SrAg₂GeS₄ (No. 23) was studied in r2SCAN+rVV10, where its hole effective mass in the heaviest direction equals 0.89 m0, its VB1–VB2 splitting at the VBM equals 1.96 eV, its minimum CB to CB+1 separation ΔE_min around the CBM equals 1.41 eV, its minimum splitting between the top two valence bands near the VBM equals 1.81 eV and its heaviest directional mass among electrons and holes equals 0.89 m0. When AsI3 (R-3) is measured, the density is 4.73 g/cm³ (hexagonal, 298 K). Within HSE06+D3, AsI₃ (No. 148) is found to have a calculated min. direct gap of 2.85 eV, a volumetric mass density of 5.30 g/cm^3 and an energy relative to the most stable decomposition products of -75 meV atom⁻¹. In experiments on Rb2Se5 (P212121), the volume is 32.22 Å³/atom (diffraction). Within r2SCAN+rVV10, Rb₂Se₅ (No. 12) is found to have a V/N of 30.4 A^3/atom. RbPbBr₃ (No. 148) was studied in r2SCAN+rVV10, where its V/N equals 40.1 A^3/atom. BiMgO₂Br (No. 63) was studied in HSE06, of the electrons alone, at long wavelengths, where its n_max − n_min equals 0.061 and its refractive index equals 2.070. NaGaPb₂ (No. 20) was studied in r2SCAN+rVV10, where its V/N equals 29.3 A^3/atom. Measurements on BaMoO4 (scheelite, I41/a) find a density of 4.975 g/cm³. BaMoO4 (I41/amd) was studied in DFT (r2SCAN), where its volumetric mass density equals 4.30 g/cm^3, its energy relative to the most stable decomposition products equals 35 meV atom⁻¹ and its E_coh equals 5.90 eV atom⁻¹. LiMgPd₂Sb₂ (No. 115) was studied in r2SCAN, from the optical spectrum, where its intraband plasma frequency equals 6.59 eV. CdHfCl₆ (No. 163) was studied in HSE06+D3, where its calculated min. direct gap equals 5.07 eV, its volumetric mass density equals 3.99 g/cm^3 and its energy relative to the most stable decomposition products equals -5 meV atom⁻¹. Na2LiPr3Cl12 (P1) was studied in r2SCAN+rVV10, where its volumetric mass density equals 3.59 g/cm^3. Within DFT (r2SCAN), BaInSbO (Pmn21) is found to have a CBM effective mass of 0.26 m0. Within r2SCAN+rVV10, Ti2TcCu (Fm-3m) is found to have a magnetic moment of 0.00 Bohr magnetons per atom.